In the lab, unstrained Ni3Fe (Pm-3m) shows a volume of 11.14 Å³/atom (diffraction).
Task: estimate the LAK result for awaruite (Ni3Fe) (+3% biaxial strain in the (001) plane).
Answer: cell volume per atom 11.8 Å^3/atom

Q: What does DFT-PBEsol give for CsAsI4 (Cmmm)?
A: The cell volume per atom is 48.3 Å^3/atom.

Q: What does PET-MAD-S 1.6 (machine-learned potential) give for NbSiC2 (P3m1) (P3m1 order with 25% unlike pairs)?
A: The cell volume per atom is 12.2 Å^3/atom.

Task: estimate the CHGNet 0.3.0 (machine-learned potential) result for Cu3Mg2CdSb4 (P-42m) (at 2 GPa).
Answer: cell volume per atom 24.5 Å^3/atom